Calculated properties

Crystal; Symmetry; Case; Theory; Remark; Result; experiment
Nb3Ga3N8; Pm; -1% biaxial strain parallel to (100); PBE; -; cell volume per atom 14.2 Å³/atom; -
Sn4Cu; Ccce; -3% biaxial strain parallel to (010); PBE; -; "average DOS within approximately ±0.2 eV of the Fermi level 0.438 states/eV per atom; strain energy 18.26 meV per atom; average in-plane normal stress (+ tensile, − compressive) -3.512 GPa"; -
SnTi2Ca3O9; Amm2; -; MACE-MPA-0 (machine-learned potential); -; B0 96 GPa; -
NbTaN2; Pmma; +1% strain applied along the [010] axis; PW91; -; average DOS within approximately ±0.2 eV of the Fermi level 0.184 states/eV per atom; -
ScCuO2; R-3m; lattice fixed to that of CuInO2; r2SCAN; without LO-TO splitting; top zone-centre optical mode 638 cm-1; -
ZnNa2S2; Ibam; -; PBEsol+D3(BJ); -; average electron effective mass 0.24 mₑ; -
In6Se7; P21/m; -1% strain applied along the [100] axis; PBE; -; "unit cell dimension a 9.523 Å; unit-cell parameter b 4.152 Å; c lattice constant 18.15 Å; density 5.848 g/cm^3; avg. NN distance rNN 2.754 Å; minimum distance from In to its nearest neighbors 2.678 Å"; In6Se7 (P21/m): a = 9.433, b = 4.068 Å (300 K, powder X-ray diffraction, on the paper's own axes)
NbTi2N3; P-3m1; -1.5% strain applied along the [0001] axis; PBE; -; calculated electronic band gap 0.00 eV; -